Simulation summary

Within HSEsol, Li<sub>2</sub>AuSb [C2/c] is found to have a heat of formation of -0.55 eV/atom.
Within HSE, BaLu<sub>2</sub>Te<sub>4</sub> [Cmcm] is found to have a computed smallest valence-to-conduction band separation at the same k-point of 1.53 eV.
Within r²SCAN, Y<sub>2</sub>Be<sub>2</sub>O<sub>5</sub> [C2/c] is found to have a V/N of 10.2 Å^3/atom.
Pb<sub>2</sub>MgWO<sub>6</sub> [Pnnm] was studied in r²SCAN, where its heat of formation equals -2.09 eV/atom.
Mn(BF<sub>4</sub>)F [P4/n] was studied in r²SCAN+U+rVV10, where its density ρ equals 3.22 g cm⁻³ and its decomposition energy ΔE<sub>d</sub> (compound minus competing phases) equals 11 meV atom⁻¹.
Within r²SCAN+rVV10, ZnBe3Se4 [P-43m] is found to have a density ρ of 4.61 g cm⁻³, a decomposition energy ΔE<sub>d</sub> (compound minus competing phases) of 24 meV atom⁻¹ and a cohesive energy of 3.91 eV/atom.
NaInTe<sub>2</sub> [I4/mcm] was studied in HSE, where its heat of formation equals -0.71 eV/atom.
Within r²SCAN+U fit to orders, Monte Carlo, CeCrOsO6 [P312] (transition: Curie) is found to have a T<sub>C</sub> (energy-mapping method) of 113 K.
Sr<sub>3</sub>Fe<sub>2</sub>O<sub>5</sub> [Immm] was studied in r²SCAN+rVV10, where its max. atomic moment equals 3.29 μB, its magnetic polarization J equals 0.00 T and its lowest energy among non-FM spin configurations, referenced to FM equals -114 meV per magnetic atom. Experimentally, Sr3Fe2O5 (Immm) has an ordered moment of 2.76 μB (for Fe, at 1.4 K, by neutron diffraction, on a powder).
tetragonal spinel MnV<sub>2</sub>O<sub>4</sub> [I4<sub>1</sub>/a] was studied in r²SCAN+U, where its density ρ equals 4.72 g cm⁻³ and its decomposition energy ΔE<sub>d</sub> (compound minus competing phases) equals -60 meV atom⁻¹. When MnV2O4 (cubic spinel, Fd-3m) is measured, the density is 4.76 g/cm³ (pycnometry).
ThUHg<sub>6</sub> [P-3m1] was studied in GGA-PBE, where its magnetic moment per atom equals 0.00 Bohr magnetons per atom.
Pb<sub>2</sub>Th<sub>5</sub>O<sub>12</sub> [C2/m] was studied in DD-r²SCANH with spin-orbit coupling, where its excess of the smallest direct bandgap over the fundamental bandgap at the DD-r2SCANH level equals 0.00 eV.
Within r²SCAN+D4, AsO<sub>2</sub>Cl<sub>3</sub> [Pc] is found to have a magnetic moment per atom of 0.00 Bohr magnetons per atom.
Hf3ZrOs5Sn [R-3m] was studied in r²SCAN, where its density ρ equals 16.50 g cm⁻³, its decomposition energy ΔE<sub>d</sub> (compound minus competing phases) equals 10 meV atom⁻¹ and its cohesive energy equals 7.45 eV/atom.
Rb<sub>3</sub>Mn<sub>2</sub>Pd<sub>2</sub>F<sub>12</sub> [Pmm2] was studied in r²SCAN+U (remark: the magnetic order is undecided), where its max. atomic moment equals 3.97 μB, its magnetic polarization J equals 0.35 T, its modulus of the electron spin polarization P(E<sub>F</sub>) equals 100 % and its lowest energy among non-FM spin configurations, referenced to FM equals 0.0 meV per magnetic atom.
Within r²SCAN, RbZn<sub>4</sub>P<sub>3</sub> [P4/mmm] is found to have a V/N of 20.6 Å^3/atom. When it is measured, the volume is 20.74 Å³/atom (200 K, diffraction).
CuFeCl<sub>4</sub> [C2/c] (gap: HSE06, wavelength: 589, thickness: 500) was studied in r²SCAN+U with independent particles and HSE06's gap, at long wavelengths, where its long-wavelength refractive index (IPA) equals 2.18 and its independent-particle birefringence Δn in the long-wavelength limit equals 0.200.
Na₃LuSb₂ [P4₂/nmc, No. 137] was studied in HSE, where its computed energy gap equals 1.83 eV.
Li<sub>6</sub>BeN<sub>3</sub> [R-3m] was studied in r²SCAN, where its V/N equals 9.3 Å^3/atom.
Within r²SCAN+U, FeAuF<sub>4</sub> [Pmna] is found to have a magnetic moment per atom of 0.00 Bohr magnetons per atom.
BaMn(CO<sub>3</sub>)F<sub>2</sub> [P6<sub>3</sub>/m] was studied in r²SCAN, where its V/N equals 12.8 Å^3/atom. Measurements on it find a volume of 12.95 Å³/atom (diffraction).
Within r²SCAN, LaPt<sub>2</sub>Be<sub>2</sub> [Fddd] is found to have a heat of formation of -0.90 eV/atom.
Within r²SCAN, NdMg<sub>2</sub>Si<sub>2</sub> [P4/mmm] (remark: 4f moments left out) is found to have a magnetic moment per atom of 0.00 Bohr magnetons per atom.
Hg<sub>3</sub>IBr<sub>5</sub> [Cmc2<sub>1</sub>] was studied in r²SCAN+rVV10, where its density ρ equals 6.32 g cm⁻³.